Calculated properties

With PET-OMat-S (machine-learned potential), we obtain for ScGaN2 (space group #156) an orientation-averaged phonon thermal conductivity at 300 K of 45.95 W/(m·K), a κ_lat ⊥ c at 300 K of 54.48 W/(m·K), a κ_L along the c axis at 300 K of 28.90 W/(m·K) and a directionally averaged lattice thermal conductivity at 300 K without isotope scattering of 47.60 W/(m·K).

With PET-OMat-S (machine-learned potential), we obtain for wurtzite CdSe (space group P63mc) an orientation-averaged phonon thermal conductivity at 300 K of 8.493 W/(m·K), a κ_lat ⊥ c at 300 K of 8.018 W/(m·K), a κ_L along the c axis at 300 K of 9.442 W/(m·K) and a directionally averaged lattice thermal conductivity at 300 K without isotope scattering of 8.675 W/(m·K). As measured, CdSe (P63mc) has a thermal conductivity of 9 W/(m K) (300 K, approximate), a thermal conductivity of 6.2 W/(m K) (hexagonal, point group 6mm, single crystal, in the basal plane, 293 K) and a thermal conductivity of 6.9 W/(m K) (hexagonal, single crystal, along c).

With PET-MAD-S 1.6+D3(BJ) (machine-learned potential), we obtain for rhombohedral perovskite KNbO3 an orientation-averaged phonon thermal conductivity at 300 K of 8.860 W/(m·K), a κ_lat ⊥ c at 300 K of 8.831 W/(m·K), a κ_L along the c axis at 300 K of 8.919 W/(m·K) and a directionally averaged lattice thermal conductivity at 300 K without isotope scattering of 8.921 W/(m·K). In experiments on KNbO3 (orthorhombic, Amm2), the thermal conductivity is 4 W/(m K).

Calculations on beta-cristobalite SiO2 (space group #122) (+1% equibiaxial strain in (001)) with PBEsol (remark: doubtful) yield an orientation-averaged phonon thermal conductivity at 300 K of 8.789 W/(m·K), a κ_lat ⊥ c at 300 K of 9.119 W/(m·K), a κ_L along the c axis at 300 K of 8.130 W/(m·K) and a directionally averaged lattice thermal conductivity at 300 K without isotope scattering of 8.802 W/(m·K). When unstrained SiO2 (amorphous, fused silica (transparent)) is measured, the thermal conductivity is 1.38 W/(m K). When unstrained SiO2 (low quartz, P3121) is measured, the thermal conductivity is 10 W/(m K) (single crystal, along c, 298 K). When unstrained SiO2 (α) is measured, the thermal conductivity is 6.8 W/(m K) (in the basal plane, 300 K).

Calculations on PbFCl-type LaSF with PET-OMat-S+D3(BJ) (machine-learned potential) yield an orientation-averaged phonon thermal conductivity at 300 K of 5.038 W/(m·K), a κ_lat ⊥ c at 300 K of 5.211 W/(m·K), a κ_L along the c axis at 300 K of 4.692 W/(m·K) and a directionally averaged lattice thermal conductivity at 300 K without isotope scattering of 5.045 W/(m·K).

Calculations on 6H-SiC with PET-OMAD-S (machine-learned potential) yield an orientation-averaged phonon thermal conductivity at 300 K of 356.3 W/(m·K), a κ_lat ⊥ c at 300 K of 400.7 W/(m·K), a κ_L along the c axis at 300 K of 267.5 W/(m·K) and a directionally averaged lattice thermal conductivity at 300 K without isotope scattering of 401.2 W/(m·K). Measurements on SiC (P63mc) find a thermal conductivity of 4.9 W/(cm K) (6H, 298 K), a thermal conductivity of 4.9 W/(cm K) (6H, in the basal plane, 298 K) and a thermal conductivity of 273 W/(m K) (6H, single crystal, along c, 300 K, semi-insulating).

Calculations on MgBe2N2 (space group #164) (uniaxial strain ε = -1% along [0001]) with PET-MAD-S 1.6 (machine-learned potential) yield an orientation-averaged phonon thermal conductivity at 300 K of 40.21 W/(m·K), a κ_lat ⊥ c at 300 K of 45.31 W/(m·K), a κ_L along the c axis at 300 K of 30.02 W/(m·K) and a directionally averaged lattice thermal conductivity at 300 K without isotope scattering of 42.28 W/(m·K).

Calculations on zinc-blende CdTe (space group F-43m) (-2% uniaxial strain along [111]) with PBEsol (remark: doubtful) yield an orientation-averaged phonon thermal conductivity at 300 K of 6.055 W/(m·K) and a directionally averaged lattice thermal conductivity at 300 K without isotope scattering of 6.205 W/(m·K). As measured, unstrained CdTe (F-43m) has a thermal conductivity of 7.5 W/(m K) (300 K).

With PET-OMAD-S+D3(BJ) (machine-learned potential), we obtain for B3 BeTe an orientation-averaged phonon thermal conductivity at 300 K of 98.73 W/(m·K) and a directionally averaged lattice thermal conductivity at 300 K without isotope scattering of 175.5 W/(m·K).

Calculations on B3 BeS (under 6 GPa pressure) with PET-OMAD-S (machine-learned potential) yield an orientation-averaged phonon thermal conductivity at 300 K of 278.9 W/(m·K) and a directionally averaged lattice thermal conductivity at 300 K without isotope scattering of 323.6 W/(m·K).

Calculations on magnesite (MgCO3) (space group #167) (+0.8% equibiaxial strain in (10-10)) with PET-MAD-S 1.6 (machine-learned potential) yield an orientation-averaged phonon thermal conductivity at 300 K of 14.80 W/(m·K), a κ_lat ⊥ c at 300 K of 14.76 W/(m·K), a κ_L along the c axis at 300 K of 14.87 W/(m·K) and a directionally averaged lattice thermal conductivity at 300 K without isotope scattering of 15.15 W/(m·K). In experiments on unstrained MgCO3 (magnesite, R-3c), the thermal conductivity is 5.84 W/(m K) (293 K) and the thermal conductivity is 5.83 W/(m K) (polycrystal, 298 K, average over crystal orientations).

With PET-OMat-S (machine-learned potential), we obtain for LiZnPS4 (space group #82) an orientation-averaged phonon thermal conductivity at 300 K of 4.201 W/(m·K), a κ_lat ⊥ c at 300 K of 3.955 W/(m·K), a κ_L along the c axis at 300 K of 4.694 W/(m·K) and a directionally averaged lattice thermal conductivity at 300 K without isotope scattering of 4.236 W/(m·K).

Calculations on Al2PSb (space group P3m1) with PET-OMat-S (machine-learned potential) yield an orientation-averaged phonon thermal conductivity at 300 K of 26.37 W/(m·K), a κ_lat ⊥ c at 300 K of 30.04 W/(m·K), a κ_L along the c axis at 300 K of 19.04 W/(m·K) and a directionally averaged lattice thermal conductivity at 300 K without isotope scattering of 26.80 W/(m·K).

Calculations on GaBAs2 (space group R3m) with PET-OMat-S (machine-learned potential) yield an orientation-averaged phonon thermal conductivity at 300 K of 32.24 W/(m·K), a κ_lat ⊥ c at 300 K of 32.65 W/(m·K), a κ_L along the c axis at 300 K of 31.44 W/(m·K) and a directionally averaged lattice thermal conductivity at 300 K without isotope scattering of 33.11 W/(m·K).

Calculations on InAlP2 (space group #156) with PET-OMAD-S (machine-learned potential) yield an orientation-averaged phonon thermal conductivity at 300 K of 34.28 W/(m·K), a κ_lat ⊥ c at 300 K of 38.67 W/(m·K), a κ_L along the c axis at 300 K of 25.49 W/(m·K) and a directionally averaged lattice thermal conductivity at 300 K without isotope scattering of 34.39 W/(m·K).

Calculations on MgZnO2 (space group #156) (uniaxial strain ε = +1.5% along [0001]) with PET-OMAD-S (machine-learned potential) yield an orientation-averaged phonon thermal conductivity at 300 K of 40.47 W/(m·K), a κ_lat ⊥ c at 300 K of 43.79 W/(m·K), a κ_L along the c axis at 300 K of 33.83 W/(m·K) and a directionally averaged lattice thermal conductivity at 300 K without isotope scattering of 43.88 W/(m·K).

Calculations on Mg2SiO4 (space group Fd-3m) (at 5 GPa) with PET-MAD-S 1.6 (machine-learned potential) yield an orientation-averaged phonon thermal conductivity at 300 K of 41.00 W/(m·K) and a directionally averaged lattice thermal conductivity at 300 K without isotope scattering of 42.46 W/(m·K). Experiment gives Mg2SiO4 (forsterite, Pnma) at ambient pressure a thermal conductivity of 3.3 W/(m K) (ceramic).

Calculations on NaLi2Sb (space group Fm-3m) (at 2.5 GPa) with PET-MAD-S 1.6+D3(BJ) (machine-learned potential) yield an orientation-averaged phonon thermal conductivity at 300 K of 8.754 W/(m·K) and a directionally averaged lattice thermal conductivity at 300 K without isotope scattering of 9.419 W/(m·K).

Calculations on rock-salt SrSe (space group Fm-3m) with PET-OMat-S (machine-learned potential) yield an orientation-averaged phonon thermal conductivity at 300 K of 12.18 W/(m·K) and a directionally averaged lattice thermal conductivity at 300 K without isotope scattering of 12.89 W/(m·K).

With PET-MAD-S 1.6 (machine-learned potential), we obtain for KLiSe (space group #129) an orientation-averaged phonon thermal conductivity at 300 K of 3.600 W/(m·K), a κ_lat ⊥ c at 300 K of 4.337 W/(m·K), a κ_L along the c axis at 300 K of 2.127 W/(m·K) and a directionally averaged lattice thermal conductivity at 300 K without isotope scattering of 3.747 W/(m·K).

Calculations on CaCd2P2 (space group #164) (+2.4% equibiaxial strain in (0001)) with PET-OMAD-S (machine-learned potential) yield an orientation-averaged phonon thermal conductivity at 300 K of 2.704 W/(m·K), a κ_lat ⊥ c at 300 K of 2.915 W/(m·K), a κ_L along the c axis at 300 K of 2.281 W/(m·K) and a directionally averaged lattice thermal conductivity at 300 K without isotope scattering of 2.738 W/(m·K).

With PET-OMat-S (machine-learned potential), we obtain for cubic BaF2 (-3% equibiaxial strain in (111)) an orientation-averaged phonon thermal conductivity at 300 K of 6.617 W/(m·K), a κ_lat ⊥ c at 300 K of 7.026 W/(m·K), a κ_L along the c axis at 300 K of 5.800 W/(m·K) and a directionally averaged lattice thermal conductivity at 300 K without isotope scattering of 6.634 W/(m·K). In the lab, unstrained BaF2 (Fm-3m) shows a thermal conductivity of 0.109 W/(cm K), or 10.9 W/(m K) (single crystal, 305 K). In the lab, unstrained BaF2 (fluorite, Fm-3m) shows a thermal conductivity of 0.12 W/(cm K), or 12 W/(m K) (single crystal, 273 K).

Calculations on CaMg2As2 (space group P-3m1) with PET-MAD-S 1.6 (machine-learned potential) yield an orientation-averaged phonon thermal conductivity at 300 K of 6.651 W/(m·K), a κ_lat ⊥ c at 300 K of 7.259 W/(m·K), a κ_L along the c axis at 300 K of 5.435 W/(m·K) and a directionally averaged lattice thermal conductivity at 300 K without isotope scattering of 6.745 W/(m·K).

Calculations on BeZn2S3 (space group #156) (+1% equibiaxial strain in (10-10)) with PET-OMat-S+D3(BJ) (machine-learned potential) yield an orientation-averaged phonon thermal conductivity at 300 K of 20.09 W/(m·K), a κ_lat ⊥ c at 300 K of 21.31 W/(m·K), a κ_L along the c axis at 300 K of 17.65 W/(m·K) and a directionally averaged lattice thermal conductivity at 300 K without isotope scattering of 21.26 W/(m·K).